Computed values

| compound | symmetry | case | theory | remark | result | experimental value |
|---|---|---|---|---|---|---|
| Hf4SnS7Se3 | P3m1, trigonal | +0.8% uniaxial strain along [11-20] | PET-OMat-S+D3(BJ) (machine-learned potential) | - | volume 22.7 Å³ per atom | - |
| C54 titanium digermanide | - | +2% uniaxial strain along [100] | HSE | - | volume 15.9 Å³ per atom | unstrained TiGe2 (Fddd): volume 15.97 Å³/atom (diffraction) |
| Ag3AsO3 | R3c, rhombohedral | +0.75% biaxial strain in the (0001) plane | TASK | - | computed smallest direct gap 2.743 eV | - |
| CrRu3 | Pmmn | - | LDA (VWN) | - | density of states within about 0.2 eV of the Fermi level 0.987 states/eV per atom | - |
| tetragonal scheelite bismuth orthovanadate | I41/a, tetragonal | +1.6% biaxial strain in the (001) plane | HSE | - | computed smallest direct gap 3.519 eV; hole mass (harmonic mean over directions) 1.061 m_e; energy relative to the unstrained cell 4.514 meV/atom; mean in-plane stress, positive in tension 3.479 GPa | - |
| Al4C2SSe | I-4, tetragonal | - | SOGGA | - | elastic constant C13 89.70 GPa; elastic constant C33 157.0 GPa; elastic constant C44 89.33 GPa; Poisson's ratio (Hill average) 0.267; longitudinal speed of sound in a polycrystal 7.814 km/s; transverse speed of sound in a polycrystal 4.403 km/s | - |
| Ba3Gd2Se6 | I4/mmm, tetragonal | on the lattice of Ba3Lu2Se6 | HSE | - | computed band gap 1.96 eV | - |
| SrCaSCl2 | P2/m, monoclinic | - | GGA-PBEsol | doubtful: it includes the strain energy of another functional's geometry | formation energy -2.36 eV per atom | - |
| Cs2K3AuO2Te | P-4m2, tetragonal | - | HISS | - | computed smallest direct gap 2.955 eV | - |
| BiInSe2Te | R-3m, rhombohedral | - | HSE06+D3 | - | computed band gap 1.09 eV | - |
| AgHgPS4 | I-4, tetragonal | on the lattice of NaHgPS4 | GGA-PBEsol | - | hole mass (harmonic mean over directions) 0.801 m_e | - |
| Ba2Sr2Zn | I4/mmm, tetragonal | - | AM05 | - | volume 40.6 Å³ per atom | - |
| Zr2IrRu3 | R-3m, rhombohedral | -0.75% biaxial strain in the (0001) plane | rMS-RPBEl | doubtful: the average over energy may be far from the value at the Fermi level itself, and can even change the other way | density of states within about 0.2 eV of the Fermi level 1.068 states/eV per atom | - |
| scrutinyite (plumbic oxide) | - | - | SCAN+rVV10 | - | volume 13.6 Å³ per atom | volume 13.49 Å³/atom (diffraction) |
| IrNi5 | Cmmm, orthorhombic | - | r²SCAN | - | density of states within about 0.2 eV of the Fermi level 1.174 states/eV per atom; spin polarisation near the Fermi level -67.15 %; largest spin moment on one atom 0.792 μB | - |
| C5H3At2N | Fmm2, orthorhombic | - | BEEF-vdW | - | lowest optical phonon at the zone centre (negative if imaginary) 16.50 cm⁻¹ | - |
| Fe5Co6In | Immm, orthorhombic | +0.8% biaxial strain in the (001) plane | GGA-PBEsol | - | density of states within about 0.4 eV of the Fermi level 0.822 states/eV per atom; spin polarisation near the Fermi level -57.98 %; largest spin moment on one atom 2.817 μB; energy relative to the unstrained cell 1.655 meV/atom; mean in-plane stress, positive in tension 2.833 GPa | - |
| Cu2ZnGaTe4 | C2, monoclinic | - | r2SCAN+SOC | - | density of states within about 0.4 eV of the Fermi level 0.420 states/eV per atom | - |
| Pb4SSe3 | C2/m, monoclinic | - | M06-SX | - | computed smallest direct gap 0.916 eV | - |
| SbScO3 | R3m, rhombohedral | - | GGA-PBEsol | without LO-TO splitting | highest zone-center phonon 657 cm⁻¹ | - |
| Na2FeC5N6H4O3 | Pnnm, orthorhombic | -3% biaxial strain in the (001) plane | HSE | - | computed band gap 4.03 eV | unstrained Na2FeC5N6H4O3 (Pnnm): optical gap 2.5 eV (single crystal, along c, 100 K, polarized absorption) |
| Ba3CaTe4 | P4/mmm, tetragonal | - | PET-OMat-S (machine-learned potential) | - | shear modulus (Hill average) 17.02 GPa; Young's modulus (Hill average) 42.84 GPa; elastic constant C11 50.75 GPa; elastic constant C12 27.37 GPa; elastic constant C13 10.15 GPa; elastic constant C33 69.11 GPa | - |
| TlSbF4 | C2, monoclinic | - | GGA-PBEsol | doubtful: two programs disagree under PBEsol | hole mass (harmonic mean over directions) 2.375 m_e; Poisson's ratio (Hill average) 0.330; transverse speed of sound in a polycrystal 0.979 km/s; elastic Debye temperature 122.1 K | - |
| TiCr2Pd9 | P4/mmm, tetragonal | - | r²SCAN | - | formation energy -0.32 eV per atom | - |